DFT results

## Mn5Si3 in Cmmm
r2SCAN results
largest spin moment within a sphere: 2.92 μB
measured: Mn5Si3 (P63/mcm): ordered moment = 2.3 μB (for Mn, the largest of the sites' moments)

## Ba3V2Se8 in R-3m
r2SCAN + SOC results
valence spin splitting: 0.00 meV
valence spin splitting coefficient α: 0.00 eV Å
conduction spin splitting: 0.00 meV
conduction spin splitting coefficient α: 0.00 eV Å

## CsPu3F9 in P-6m2
r2SCAN+U results
electrons per atom (filled shells, Cs 5p): 5.9
band centre from the valence band top (filled shells, Cs 5p): -9.89 eV
electrons per atom (filled shells, Pu 6d): 1.0
band centre from the valence band top (filled shells, Pu 6d): -6.32 eV
electrons per atom (filled shells, Pu 5f): 5.2
band centre from the valence band top (filled shells, Pu 5f): -1.33 eV

## Tl5AsBr8 in F-43m
r2SCAN+rVV10 results
mean Bader charge (Tl): 0.67 e
mean Bader charge (As): 1.02 e
mean Bader charge (Br): -0.55 e

## ordered Hf0.2Ti0.8In in P4/mmm
r2SCAN results
field gradient Vzz (Hf): 15.7 ×10²¹ V/m²
field gradient's asymmetry (Hf): 0.09
quadrupole coupling size (Hf): 1280 MHz
highest NQR line (Hf): 274 MHz

## PdPt2Sn4 in R-3m
r2SCAN results
mean Bader charge (Pd): -0.52 e
mean Bader charge (Pt): -1.19 e
mean Bader charge (Sn): 0.73 e

## TaRu3Ga2 in P4/mmm
r2SCAN results
field gradient Vzz (Ta): 11.8 ×10²¹ V/m²
field gradient's asymmetry (Ta): 0.00
quadrupole coupling size (Ta): 907 MHz
highest NQR line (Ta): 194 MHz
field gradient Vzz (Ga): -0.88 ×10²¹ V/m²
field gradient's asymmetry (Ga): 0.00

## Y3AlO in Pm-3m
r2SCAN results
shear modulus: 54.5 GPa
Young's modulus: 136 GPa
Poisson ratio: 0.25
density: 4.89 g/cm³
hydrostatic bulk modulus: 89.3 GPa
universal anisotropy index: 0.00

## Rb4RhO5 in I4
r2SCAN results
volume: 19.8 Å³/atom

## 6H-Ba3HoRu2O9
r2SCAN shifted to the HSE06 gap results
remark: 4f levels left out
calculated onset above band gap: 0.10 eV
onset of direct absorption at 10 per μm: 1.89 eV
direct absorption at 589 nm: 3.4 per μm
efficiency of an ideal solar cell 0.5 μm thick by direct absorption: 25.9 %

## Sn4AsSe3 in I4/mmm
r2SCAN+rVV10 results
plasma frequency: 3.87 eV
rms Fermi velocity: 6.58 ×10⁵ m/s
resistivity times mean free path: 23.4 ×10⁻¹⁶ Ω m²
lowest plasma frequency: 2.87 eV
highest plasma frequency: 4.28 eV
resistivity times mean free path along best axis: 19.6 ×10⁻¹⁶ Ω m²

## CaB2TeO6 in R-3
r2SCAN results
electrons per atom (filled shells, O 2p): 5.0
band centre from the valence band top (filled shells, O 2p): -3.93 eV

## ordered Sr0.5Ca0.5La in R3m
r2SCAN results
unscreened plasma energy of free electrons: 1.61 eV
lowest plasmon: 8.93 eV
plasmonic quality −ε1/ε2 at 633 nm: 0.46
sunlight absorbed by an opaque piece: 40 %
daylight through a 10 nm film: 33 %
width of hyperbolic range: 0.00 eV

## PtCu2Au in P4/mmm
r2SCAN results
mean Bader charge (Pt): -0.45 e
mean Bader charge (Cu): 0.38 e
mean Bader charge (Au): -0.31 e

## CeYS3 in Pnma
r2SCAN results
mean Bader basin volume (Ce): 19.5 Å³
mean Bader basin volume (Y): 14.5 Å³
mean Bader basin volume (S): 27.0 Å³

## MoAlP in I4mm
r2SCAN results
electrons per atom (filled shells, Mo 4d): 5.7
band centre from the Fermi level (filled shells, Mo 4d): -3.15 eV
electrons per atom (filled shells, Al 3p): 2.0
electrons per atom (filled shells, P 3p): 3.4
band centre from the Fermi level (filled shells, P 3p): -5.34 eV